Calculated properties

Q: What does r2SCAN+U+rVV10 give for Mn4AsBr5 (C2, monoclinic)?
A: The energy of formation is -0.89 eV per atom.

Q: What does r2SCAN give for ThAu2In (Fm-3m)?
A: The energy of formation is -0.70 eV per atom.

Q: What does PBE give for monoclinic Hg$_{5}$CsCl$_{11}$ (C2/m, monoclinic)?
A: The energy of formation is -0.84 eV per atom.

Task: estimate the r2SCAN+rVV10 result for orthorhombic Sc$_{2}$B$_{3}$C (Pmm2, orthorhombic).
Answer: energy of formation -0.83 eV per atom

Task: estimate the PBE result for trigonal AlCo$_{2}$Si$_{2}$ (P$\bar{3}$m1, trigonal).
Answer: energy of formation -0.53 eV per atom

Q: What does r2SCAN+rVV10 give for ZnCs3Cl5 (I4/mcm, tetragonal)?
A: The energy of formation is -2.11 eV per atom.

Q: What does r2SCAN+rVV10 give for monoclinic CdBiSe$_{2}$I (C2/m, monoclinic)?
A: The energy of formation is -0.58 eV per atom.

Q: What does r2SCAN give for monoclinic Bi$_{4}$Na$_{11}$ (Pm, monoclinic)?
A: The energy of formation is -0.45 eV per atom.

Task: estimate the r2SCAN+U result for orthorhombic VAlO$_{4}$ (Imma, orthorhombic) (nonmagnetic calculation).
Answer: energy of formation -2.74 eV per atom

Experiment gives PbCl2 (Pnma) a formation enthalpy of -359.5 kJ/mol (at 298 K).
Q: What does r2SCAN+rVV10 give for PbCl2 (P3)?
A: The energy of formation is -1.41 eV per atom.

Task: estimate the r2SCAN+rVV10 result for CrTiF5 (C2/c).
Answer: energy of formation -3.25 eV per atom

Q: What does r2SCAN+rVV10 give for SrBiO2I (C2/m)?
A: The energy of formation is -2.05 eV per atom.

Task: estimate the PBE result for cubic FeLi$_{3}$P$_{2}$ (Pn$\bar{3}$m, cubic).
Answer: energy of formation -0.46 eV per atom

Q: What does r2SCAN+rVV10 give for trigonal TiZr$_{2}$S$_{6}$ (P$\bar{3}$1m, trigonal)?
A: The energy of formation is -1.68 eV per atom.

Q: What does HSEsol give for BIBO (BiB$_{3}$O$_{6}$)?
A: The energy of formation is -2.27 eV per atom.

Task: estimate the PBE result for LiBiS2 (R-3m).
Answer: energy of formation -0.75 eV per atom

Task: estimate the PBE result for I4 K2 Zn1 (P21/m).
Answer: energy of formation -1.13 eV per atom

Task: estimate the r2SCAN result for trigonal VTiBa$_{2}$S$_{6}$ (P$\bar{3}$m1, trigonal).
Answer: energy of formation -1.78 eV per atom

Task: estimate the r2SCAN result for tetragonal Pt$_{2}$RuHf (P4/mmm, tetragonal).
Answer: energy of formation -0.88 eV per atom

Task: estimate the HSE06 result for monoclinic SnBaH$_{3}$ (C2/m, monoclinic).
Answer: energy of formation -0.29 eV per atom

Task: estimate the r2SCAN result for cubic Mn$_{7}$CaO$_{12}$ (Im$\bar{3}$, cubic).
Answer: energy of formation -2.23 eV per atom

Task: estimate the r2SCAN+rVV10 result for tetragonal BiBaO$_{2}$Cl (P4/mmm, tetragonal).
Answer: energy of formation -2.16 eV per atom

Q: What does r2SCAN give for tetragonal CrLi$_{3}$H$_{2}$O$_{2}$ (I4/mmm, tetragonal)?
A: The energy of formation is -1.46 eV per atom.

Q: What does r2SCAN give for LaPt2B2 (Fddd)?
A: The energy of formation is -0.71 eV per atom.

Experimentally, HBO2 (orthorhombic, form III, Pnma) has a formation enthalpy of -791 kJ/mol (298.15 K, solution calorimetry in water).
Q: What does PBE give for orthorhombic HBO$_{2}$ (P2$_{1}$2$_{1}$2$_{1}$, orthorhombic)?
A: The energy of formation is -1.85 eV per atom.

Q: What does r2SCAN give for tetragonal MnCu$_{3}$K$_{4}$F$_{12}$ (P4$_{2}$/mmc, tetragonal)?
A: The energy of formation is -2.55 eV per atom.

Task: estimate the PBE result for orthorhombic FeKF$_{4}$ (Cmc2$_{1}$, orthorhombic).
Answer: energy of formation -2.46 eV per atom

Task: estimate the r2SCAN result for rhombohedral Ni$_{7}$Mg$_{2}$CaB$_{2}$ (R$\bar{3}$m, rhombohedral).
Answer: energy of formation -0.31 eV per atom

Task: estimate the r2SCAN result for Mn5GeSb2 (P21/m).
Answer: energy of formation -0.06 eV per atom

Q: What does r2SCAN give for tetragonal NiFeKAs$_{2}$ (P4/nmm, tetragonal)?
A: The energy of formation is -0.40 eV per atom.

Q: What does HSE06 give for rhombohedral Fe$_{5}$LiO$_{8}$ (R3m, rhombohedral)?
A: The energy of formation is -1.81 eV per atom.

Task: estimate the r2SCAN result for cubic AlNiLiGe (F$\bar{4}$3m, cubic).
Answer: energy of formation -0.32 eV per atom